Calculated properties

- CaAl2Si3O10·3H2O (Cc): r2SCAN 2p orbital population per O atom (occupied states) 5.2, normalized first moment of the occupied O 2p projected density of states about the VBM -2.42 eV
- intermetallic Ca₃Ag₂Sn₃ (Cmcm, orthorhombic): r2SCAN DOS at EF with SOC 0.38 per eV per atom
- H₂I₃Rb₃ (P1̄, triclinic): r2SCAN+rVV10 valence-band separation Ev1 − Ev2 0.03 eV
- NaLaHgF6 (P3): r2SCAN electron effective mass mn* (density of states) 0.69 m_0, conduction band effective density of states Nc at room temperature 1.5e+19 cm^-3, energy of the next conduction band above the lowest one 3.11 eV, hole effective mass mh* 6.4 m_0, density-of-states mass md* for holes 14 m_0, NV (300 K) 1.2e+21 cm^-3
- Pt5AlSi (P4/mmm): r2SCAN incompressibility 237 GPa
- Co2ZnC (R3m): r2SCAN interband contribution to ε2 at 3 eV 12, interband contribution to ε2 at 5 eV 14
- intermetallic Ca₂Mn₂Ni₁₅ (R3̄m, rhombohedral): r2SCAN Vzz at the Ca nucleus 1.76 ×10²¹ V/m², asymmetry parameter η of the Ca EFG tensor 0.00, magnitude of the Ca quadrupole coupling constant 1.73 MHz, frequency of the uppermost Ca NQR line 0.371 MHz, Vzz at the Mn nucleus 4.37 ×10²¹ V/m², asymmetry parameter η of the Mn EFG tensor 0.00
- intermetallic Y₆PdAl₂ (P4₂/mnm, tetragonal): r2SCAN interband contribution to ε2 at 0.5 eV 76, interband contribution to ε2 at 0.75 eV 47, interband contribution to ε2 at 1 eV 37, interband contribution to ε2 at 1.25 eV 27, interband contribution to ε2 at 1.5 eV 23, interband contribution to ε2 at 2 eV 18
- AlHKP (P6₃mc, hexagonal): r2SCAN effective mass of electrons 0.44 m_0
- intermetallic La₂NiIr₃Sn₄ (P4̄m2, tetragonal): r2SCAN magnetic moment 0.00 μB per atom
- intermetallic Mo₄Ir₅Zn (P4/mmm, tetragonal): r2SCAN ρ × λ (worst axis) 15.0 ×10⁻¹⁶ Ω m²
- intermetallic Hf₂FeAg (P4/mmm, tetragonal): r2SCAN V/N 17.8 Å³/atom
- TlFeHfS3 (Cmcm): r2SCAN magnitude of the Hf quadrupole coupling constant 425 MHz, frequency of the uppermost Hf NQR line 85.0 MHz
- C₅H₃ClN₂O₂ (P2₁/c, monoclinic): r2SCAN+rVV10 2p orbital population per N atom (occupied states) 2.6, normalized first moment of the occupied N 2p projected density of states about the VBM -4.69 eV, 3p orbital population per Cl atom (occupied states) 5.0, normalized first moment of the occupied Cl 3p projected density of states about the VBM -2.55 eV
- F₅Fr₃OV (I4mm, tetragonal): r2SCAN+U shifted to the HSE06 gap photon energy hν at the 1 per micron onset of direct absorption 6.47 eV, calculated blueshift of the absorption onset from the bandgap 2.36 eV, photon energy hν at the 10 per micron onset of direct absorption 6.55 eV, optical absorption coefficient for vertical transitions at a wavelength of 589 nm 0.00 per μm, ideal solar cell efficiency for a 0.5 μm thick absorber with direct absorption only 0.0 %
- rubidium potassium gold arsenide RbKAuAs (Ama2, orthorhombic): r2SCAN+rVV10 electron effective mass mn* (density of states) 0.46 m_0, conduction band effective density of states Nc at room temperature 7.8e+18 cm^-3, energy of the next conduction band above the lowest one 0.43 eV, hole effective mass mh* 2.6 m_0, density-of-states mass md* for holes 3.1 m_0, NV (300 K) 1.4e+20 cm^-3
- yttrium hafnium iridium germanide Y₂HfIr₄Ge₃ (P4̄m2, tetragonal): r2SCAN orbital-resolved DOS at EF for Y 4d (eV⁻¹ per Y atom) 0.48, orbital-resolved DOS at EF for Hf 5d (eV⁻¹ per Hf atom) 0.53, orbital-resolved DOS at EF for Ir 5d (eV⁻¹ per Ir atom) 0.30, orbital-resolved DOS at EF for Ge 4s (eV⁻¹ per Ge atom) 0.034, orbital-resolved DOS at EF for Ge 4p (eV⁻¹ per Ge atom) 0.28
- intermetallic La₄PdPt₃ (Pmm2, orthorhombic): r2SCAN dip position in the reflection spectrum 510 nm, reflectance at the dip 41 %
- CdCl₂I₂In₂ (C2/m, monoclinic): r2SCAN+rVV10 normalized first moment of the occupied I 5p projected density of states about the VBM -1.77 eV, 3p orbital population per Cl atom (occupied states) 5.5, normalized first moment of the occupied Cl 3p projected density of states about the VBM -3.20 eV
- clinopyroxene CaMgO₆Si₂: r2SCAN magnitude of the Mg quadrupole coupling constant 1.66 MHz, frequency of the uppermost Mg NQR line 0.450 MHz, Vzz at the Si nucleus -4.79 ×10²¹ V/m², asymmetry parameter η of the Si EFG tensor 0.48; vs experimental value: quadrupole coupling 2.1 MHz (for Mg, for ²⁵Mg, by magic-angle-spinning NMR, on a powder)
- intermetallic CeNi₂Sn₂ (P4/nmm, tetragonal): r2SCAN Ce spin moment magnitude (with SOC) 0.94 Bohr magnetons
- Ca₆FNSi₂ (Fm3̄m, cubic): r2SCAN band gap pressure coefficient -27.3 meV/GPa, calculated band gap volume deformation potential 1.51 eV, calculated dE_g^dir/d ln V 1.51 eV, bulk modulus (K) 55.4 GPa
- calcium manganese vanadium oxide Ca₂MnVO₆ (P2₁/m, monoclinic): r2SCAN+U band gap pressure coefficient -36.0 meV/GPa, calculated band gap volume deformation potential 5.80 eV, calculated dE_g^dir/d ln V 5.97 eV, fractional change in magnetic moment per fractional change in volume 0.37, bulk modulus (K) 161 GPa
- B₂GeNiO₆ (R3̄, rhombohedral): r2SCAN+U formation energy -2.17 eV per atom
- Y2Ru3RhSi4 (P-4m2): r2SCAN N(EF) 0.38 per eV per atom
- LaAgZn (C2/m): r2SCAN mean Bader atomic volume of lanthanum 23.9 Å3, mean Bader atomic volume of silver 25.2 Å3, mean Bader atomic volume of zinc 20.8 Å3
- intermetallic TaMo (Pm3̄m, cubic): r2SCAN Re(ε) at 633 nm -2.7, imaginary dielectric function ε2(633 nm) 16
- intermetallic ScTiCu₄Al₂ (P4/mmm, tetragonal): r2SCAN V/N 13.9 Å³/atom
- intermetallic Ti₄Fe₅Zn (P4/mmm, tetragonal): r2SCAN magnetic moment 0.52 μB per atom
- intermetallic PaCrAl (C2/m, monoclinic): r2SCAN interband contribution to ε2 at 3 eV 19, interband contribution to ε2 at 5 eV 9.9
- cesium copper aluminum fluoride CsCuAlF₆ (Pnma, orthorhombic): r2SCAN+U 5p orbital population per Cs atom (occupied states) 5.9, normalized first moment of the occupied Cs 5p projected density of states about the VBM -5.38 eV, 3d orbital population per Cu atom (occupied states) 9.1, normalized first moment of the occupied Cu 3d projected density of states about the VBM -2.79 eV, 3p orbital population per Al atom (occupied states) 0.5, normalized first moment of the occupied Al 3p projected density of states about the VBM -4.61 eV
- indium rhodium oxide In₂Rh₂O₇ (Fd3̄m, cubic): r2SCAN unscreened free-carrier plasma energy ħω_p 1.41 eV, solar-weighted absorptance of an optically thick sample 75 %, T_lum (film thickness 10 nm) 77 %, mean interband ε″ (800–2500 nm) 4.2